First-principles data

Measurements on Sr2NI (R-3m) find a volume of 26.69 Å³/atom (150 K, diffraction). Sr2NI (R-3m, rhombohedral) was studied in r²SCAN, where its volume equals 27.0 Å3/atom. K6AsBi (P-6m2) (+1% biaxial strain in the (10-10) plane) was studied in SCAN+rVV10, where its volume equals 40.9 Å3/atom. TiFe2Si3 (Cmmm, orthorhombic) was studied in GGA-PBEsol, where its volume equals 13.7 Å3/atom. Within GGA-PBEsol, LuNiPd3In (R3m, rhombohedral) is found to have a volume of 16.3 Å3/atom.